Calculated properties

r²SCAN predicts that Er3Os (Pnma) has a nearest neighbours (Er–Os) of 2.70 Å.
r2SCAN+rVV10 predicts that triclinic C19H24Cl2N2O9 (P1) has an elastic constant (C24) of -3.2 GPa, an elastic constant (C25) of -1.4 GPa, an elastic constant (C26) of 1.0 GPa, an elastic constant (C34) of -3.3 GPa, an elastic constant (C35) of -2.9 GPa and an elastic constant (C36) of 0.2 GPa.
r2SCAN+U predicts that tetragonal Ir2EuSi2 (I4/mmm) has a mean spins with what they induce (Eu) of 7.09 μB.
r²SCAN predicts that tetragonal PtRhW (I4mm) has a width of hyperbolic range of 0.00 eV and a mean interband ε2 from 800 to 2500 nm of 62.
r2SCAN+rVV10 predicts that monoclinic Tl3Fr2Br5 (C2/m) has a field gradient Vzz (Fr) of -2.94 ×10²¹ V/m² and a field gradient's asymmetry (Fr) of 0.87.
r2SCAN+rVV10 gives orthorhombic K2AsTe2 (Pnma) a volume of 36.9 Å³/atom. In experiments on it, the volume is 37.60 Å³/atom (diffraction).
HSE06 gives orthorhombic RuCa6N5 (Cmcm) a sizes of the largest moments within atomic spheres (Ru) of 0.46 μB and a sizes of the largest moments within atomic spheres (N) of 0.12 μB.
r²SCAN predicts that tetragonal Au9Pt2Pd (P4/mmm) has a unscreened plasma energy of free electrons of 6.88 eV, a lowest plasmon of 23.71 eV, a plasmonic quality −ε1/ε2 at 633 nm of 0.50, a sunlight absorbed by an opaque piece of 34 %, a daylight through a 10 nm film of 31 % and a width of hyperbolic range of 0.00 eV.
r²SCAN predicts that cubic Co7Ti4Ge6 (Im-3m) has a shear modulus of 107 GPa, a Young's modulus of 267 GPa, a Poisson ratio of 0.24, a density of 7.83 g/cm³, a hydrostatic bulk modulus of 174 GPa and a universal anisotropy index of 0.01.
r2SCAN+U predicts that monoclinic FeTiP2O8 (P2_1/m) has a mean Bader basin volume (Fe) of 10.1 Å³, a mean Bader basin volume (Ti) of 7.2 Å³, a mean Bader basin volume (P) of 2.8 Å³ and a mean Bader basin volume (O) of 15.0 Å³.
r2SCAN+U predicts that monoclinic MoCuBa2O6 (C2) has a mean Bader basin volume (Ba) of 22.3 Å³, a mean Bader basin volume (Cu) of 9.0 Å³, a mean Bader basin volume (Mo) of 8.2 Å³ and a mean Bader basin volume (O) of 12.8 Å³.
r2SCAN+U+rVV10 predicts that monoclinic NiCu2K3Br9 (C2/m) has an energy of formation of -1.05 eV/atom.